First-principles data

Calculations on ZnHgSn2O6 [R3] with DFT-r2SCAN yield a formation energy per atom of -1.5 eV/atom. With DFT-PBEsol, we obtain for Ti3WIr2 [P4/mmm, No. 123] (remark: doubtful: the cell is unstable against strain in DFT) a C11 of 248.2 GPa, a C12 of 271.7 GPa, a C13 of 170.6 GPa, a C33 of 364.7 GPa and a C44 of 91.65 GPa. Calculations on Sr3ZnN [Pm-3m] with DFT-PBEsol (remark: without LO-TO splitting) yield an ω_max(Γ) of 204 1/cm. Calculations on YTeBr [Pmmn, No. 59] ((001) plane strained biaxially by +2%) with DD-RSH-CAM yield a calculated smallest direct gap of 2.917 eV. Calculations on Y2HfN3 [I4/mmm, No. 139] with revTPSS yield a DOS near EF (about ±0.2 eV) of 0.180 states/eV per atom. Calculations on Sc2InAlN4 [Cmmm, No. 65] with DFT (LDA) yield a vt (polycrystal) of 5.200 km/s and an elastic-constant Debye temperature TD of 781.0 K. Calculations on hexagonal-diamond Ge [P63/mmc, No. 194] ((0001) plane strained biaxially by +1.6%) with DFT-r2SCAN yield a V/N of 23 Å^3/atom. In experiments on unstrained Ge (Fd-3m), the volume is 22.63 Å³/atom (298 K, diffraction). With PET-OMat-S+D3(BJ) (machine-learned potential), we obtain for RbLiMoO4 [I-4, No. 82] a lowest zone-centre optic mode frequency (negative when imaginary) of 82.21 1/cm. Calculations on Cd2MgZn3Te6 [P1, No. 1] with DFT-PBEsol yield an orientationally averaged effective hole mass (harmonic average) of 0.202 m₀, a G_VRH of 17.55 GPa, a Young's modulus (Voigt–Reuss–Hill average) of 46.50 GPa, a highest zone-center phonon frequency of the computed cell of 260.5 1/cm, a CdZn2Te3–CdMg2Te3 mixing energy (Cc endmembers as reference) of 5.825 meV atom⁻¹ and a ν (Hill average) of 0.325. Calculations on Cd4SSe2Te [R3m, No. 160] ((10-10) plane strained biaxially by -2%) with BEEF-vdW yield a V/N of 31 Å^3/atom. With DFT-HSE06, we obtain for Co2PtNi [I4/mmm, No. 139] a lowest zone-centre optic mode frequency (negative when imaginary) of 127.7 1/cm. With BEEF-vdW, we obtain for Hf2Co [I4/mcm] a DOS near EF (about ±0.2 eV) of 1.130 states/eV per atom. With DFT-PBEsol, we obtain for Y6AlGaN2 [Fm-3m, No. 225] (+6.75% [110]/[001] shear strain) a lowest zone-centre optic mode frequency (negative when imaginary) of 39.36 1/cm. Calculations on Al5Sb3As2 [Cm, No. 8] (+2.25% (001) biaxial strain, out-of-plane dimension fixed) with DFT-r2SCAN yield a total energy per atom referenced to zero strain of 11.85 meV atom⁻¹ and an avg. in-plane stress (+ = tension) of 3.016 GPa. With DFT-r2SCAN, we obtain for shirokshinite (KNaMg2Si4O10F2) (-1.5% strain applied along the [100] axis) a V/N of 12 Å^3/atom. Experiment gives unstrained KNaMg2Si4O10F2 (C2/m) a volume of 12.02 Å³/atom (diffraction). With MS-PBEl, we obtain for Ta4Co3 [P6/mmm, No. 191] a V/N of 14 Å^3/atom. With DFT-PBEsol, we obtain for Ti3Cu2 [I4/mmm, No. 139] (remark: doubtful) a room-temperature resistivity of 101 μΩ·cm. Calculations on cubic perovskite BaCrO3 [Pm-3m] with DFT-r2SCAN (remark: not the ground state) yield a DOS near EF (about ±0.2 eV) of 0.690 states/eV per atom, an electron spin polarization in an energy window around EF of 100 % and a maximum spin magnetic moment on a single atom of 1.901 μ_B. Calculations on Cu2CdZnO4 [I-42m, No. 121] with DFT-r2SCAN yield a bulk modulus K of 148 GPa. Calculations on ZrHfSe4 [C2/m, No. 12] with r²SCAN+rVV10 yield a V/N of 25 Å^3/atom. With DFT-PBEsol, we obtain for Ta7Pt [I4/mmm, No. 139] a C33 of 311.6 GPa, a C44 of 99.89 GPa, a ν (Hill average) of 0.328, an aggregate compressional wave velocity VP of 4.398 km/s, a vt (polycrystal) of 2.226 km/s and an elastic-constant Debye temperature TD of 287.9 K. Calculations on HgGaBr4 [P-1, No. 2] with r²SCAN+D3(BJ) (remark: without LO-TO splitting) yield an ω_max(Γ) of 295 1/cm. With DFT-HSE06, we obtain for YZrB4 [P6/mmm, No. 191] a calculated VBM–CBM gap of 0.0 eV. Calculations on Li2Ga2S3Se [C2, No. 5] with DFT-PBEsol yield an orientationally averaged effective hole mass (harmonic average) of 0.550 m₀, a G_VRH of 20.47 GPa, a Young's modulus (Voigt–Reuss–Hill average) of 53.26 GPa, a ν (Hill average) of 0.301 and an aggregate compressional wave velocity VP of 4.648 km/s.